PET-OMat-S (machine-learned potential) gives CoCu6 [R-3m] (remark: without LO-TO splitting) a highest phonon wavenumber at q = 0 (without LO–TO splitting) of 260 1/cm.
PBEsol+D3(BJ) gives As replacing Se (site 2 of 4) in rhombohedral MgCd$_{5}$Se$_{6}$ [R3, no. 146] (1/12 substitution) (remark: doubtful: it includes the strain energy of another functional's geometry) a substitution energy of 2.11 eV.
r²SCAN+SOC gives Zr replacing Ti in tetragonal TiV [P4/nmm, no. 129] (1/16 substitution) a substitution energy of 0.19 eV.
PBEsol+DMFT predicts that neutral interstitial Nb in monoclinic ScAlNb$_{2}$O$_{8}$ [Cm, no. 8] (36-atom supercell) has a largest screened d-shell local moment in the paramagnetic phase of 0.741 Bohr magnetons and a largest equal-time local magnetic moment of any d shell of 1.560 Bohr magnetons.
r2SCAN predicts that the neutral Cu vacancy in hexagonal ScCu$_{2}$Al$_{3}$ [P6/mmm, no. 191] (36-atom supercell) has an average DOS within approximately ±0.4 eV of the Fermi level of 0.285 states/eV per atom.
HSE03 predicts that trigonal Sn$_{2}$NiF$_{6}$ [P$\bar{3}$, no. 147] has a largest on-site spin moment of 1.802 Bohr magnetons.
PBEsol gives a neutral Ca antisite on the I site in rhombohedral KCa$_{2}$O$_{6}$I [R3, no. 146] (40-atom supercell, elemental reference states) a defect formation energy of 3.33 eV.
PBEsol gives Fe5PtPdNi3 [P4mm] a theoretical bandgap energy of 0.00 eV.
PBEsol predicts that a (101) slab of Ta$_{3}$WMn$_{2}$ (film thickness ~12 Å, {310}-oriented with respect to the parent cubic axes) has a lattice parameter a of 3.091 Å, a b lattice parameter of 9.821 Å, a mean NN distance of 2.615 Å and a thickness between the outermost atoms of 10.68 Å.
r2SCAN gives the (10-11) surface of Rh2Co3 [R-3m] (6.7 Å film) an average DOS within approximately ±0.2 eV of the Fermi level of 1.018 states/eV per atom, a near-E$_{F}$ spin polarization of -54.45 % and a largest on-site spin moment of 2.194 Bohr magnetons.
PBEsol predicts that tetragonal Ba$_{4}$Zn [I4/m, no. 87] has an atomic volume of 46.1 Å³ per atom.
optB88-vdW predicts that tetragonal PtNi$_{2}$Ga(100) [I$\bar{4}$m2, no. 119] (t$_{film}$ = 5.6 Å) (remark: doubtful: it includes the strain energy of another functional's geometry) has a surface energy γ of 2.09 J m-2.
r2SCAN predicts that neutral B in an interstitial position in hexagonal BaFe$_{2}$Al$_{9}$ [P6/mmm, no. 191] (24-atom supercell, elemental reference states) has a defect formation energy of 1.03 eV.
PET-OMAD-S (machine-learned potential) gives monoclinic ordered Zn$_{4}$Al$_{0.5}$Ga$_{0.5}$ [C2/m, no. 12] (remark: doubtful: the cell and its end members may not have kept one structure) a mixing energy relative to Zn$_{4}$Al and Zn$_{4}$Ga in the R$\bar{3}$m structure of -1.277 meV atom⁻¹.
r²SCAN+D3(BJ) gives a neutral Te vacancy (next to 3 Ta) in ZrTaS2Te2 [P3m1] (24-atom cell) an average DOS within approximately ±0.4 eV of the Fermi level of 0.354 states/eV per atom.
r2SCAN predicts that Pt replacing Cu in cubic MgHfCu$_{4}$ [F$\bar{4}$3m, no. 216] (1/16 substitution) has an average DOS within approximately ±0.4 eV of the Fermi level of 0.428 states/eV per atom.
PBEsol predicts that orthorhombic ordered Ta$_{0.25}$Nb$_{0.75}$Co$_{2}$ [Imm2, no. 44] has a theoretical density of 10.53 g cm⁻³, a mean NN distance of 2.472 Å, a lattice parameter a of 4.705 Å, a b lattice parameter of 15.31 Å, a lattice parameter c of 8.151 Å and a mean interatomic distance between tantalum and its 16 nearest neighbouring atoms of 2.785 Å.
HSE06 predicts that hexagonal Sr$_{2}$CoCuP$_{2}$(11$\bar{2}$0) [P$\bar{6}$m2, no. 187] (t$_{film}$ = 3.9 Å) has an electron affinity of 2.15 eV.
r2SCAN predicts that kesterite Cu2ZnGeS4 [I-4] has a median energy of optical transitions of 5.123 eV.
r2SCAN predicts that Au substituting for Ir (site 2 of 3) in WIr2Rh [Amm2] (1 in 16) has an average DOS within approximately ±0.4 eV of the Fermi level of 0.610 states/eV per atom.
r²SCAN-L predicts that Ag substituting for Hg in Cd2Hg2SeTe3 [P-4m2] (1 in 8) (remark: doubtful: it includes the strain energy of another functional's geometry) has a substitution energy of 0.40 eV.
MN15 gives monoclinic TeO$_{2}$ [C2/c, no. 15] a theoretical largest spacing between adjacent energy levels near the Fermi level of 5.524 eV and a theoretical E$_{LUMO}$ − E$_{HOMO}$ of 5.524 eV. Experiment gives TeO2 (P41212) an optical gap of 3.5 eV.
MACE-MPA-0 (machine-learned potential) gives Heusler Ni$_{2}$MnSn [Fm$\bar{3}$m, no. 225] an atomic volume of 14.0 Å³ per atom. Measurements on Ni2MnSn (Fm-3m) find a volume of 13.91 Å³/atom (diffraction).
PBEsol gives rhombohedral Ba$_{2}$MgAu$_{6}$Al(11$\bar{2}$0) [R$\bar{3}$m, no. 166] (t$_{film}$ = 10.3 Å) an average DOS within approximately ±0.2 eV of the Fermi level of 0.413 states/eV per atom.